Computed values

Mg<sub>2</sub>Ge<sub>3</sub>O<sub>8</sub> (#12), (111) facet | r2SCAN | surface energy γ: 1.03 J m⁻²
manganese carbodiimide (MnCN<sub>2</sub>) (#166) | r2SCAN+rVV10 | largest site-resolved magnetic moment: 4.16 μ_B | J<sub>s</sub>: 0.00 T | energy advantage of parallel spin alignment over the best alternative arrangement: -70 meV per magnetic atom
AuZr (#123), (101) facet | r2SCAN+rVV10 | work function φ: 4.22 eV
MgBeSi2P4 (I-4), Ir on Si's site | the study of a defect (r2SCAN, against HSE06's band edges) | defect formation energy E<sub>f</sub> (E<sub>F</sub> at midgap, most favorable chemical potentials): 2.97 eV | defect formation energy E<sub>f</sub> (most stable site, E<sub>F</sub> at mid-gap, growth conditions favoring the defect): 2.97 eV
Zn<sub>7</sub>CdS<sub>8</sub> (#216) | a fit to the RPA's screening (on r2SCAN's bands) | inverse screening length μ: 1.27 Å⁻¹
Y<sub>13</sub>Gd<sub>3</sub>O<sub>24</sub> (#1), (11-3) facet | r2SCAN | surface energy γ: 1.07 J m⁻²
Ga<sub>3</sub>IrSr (#107), (101) facet | r2SCAN | surface energy γ: 1.07 J m⁻²
InRh<sub>5</sub>Hf<sub>2</sub> (#55) | r2SCAN | net spin moment: 0.00 μ_B/atom
Pd<sub>4</sub>CaP<sub>2</sub> (#136) | r2SCAN | calculated density: 7.80 g/cm3 | formation energy with respect to competing phases: 36 meV atom⁻¹ | E<sub>coh</sub> per atom: 4.39 eV/atom | total density of states (TDOS) at E<sub>F</sub>: 0.53 per eV per atom
CrNbO4 (I41md) | r2SCAN | calculated energy band gap: 1.87 eV; vs experiment: CrNbO4 (alloy, P42/mnm): band gap 2.39 eV (UV-vis diffuse reflectance)
Re<sub>2</sub>Mo<sub>2</sub>ZnS<sub>8</sub> (#44) | G0W0 from r2SCAN | calculated E<sub>g</sub>,dir − E<sub>g</sub> (G0W0, no excitonic effects): 0.08 eV
Pb<sub>4</sub>Sb<sub>2</sub>Te<sub>7</sub> (#166) | r2SCAN+rVV10 | E<sub>exf</sub> per unit area: 20.1 meV/Å²
chalcopyrite zinc tin phosphide (#122) | HSE06 | net spin moment: 0.00 μ_B/atom
Hf<sub>2</sub>Sb<sub>3</sub>Te (#58), (010) facet | r2SCAN+rVV10 | work function φ: 4.27 eV
MgGeTeO6 (P42nm) | HSE06 | calculated energy band gap: 3.16 eV
Y4Al4O11 (P1), (112) surface | r2SCAN (remark: may be polar) | surface energy γ: 1.57 J m⁻²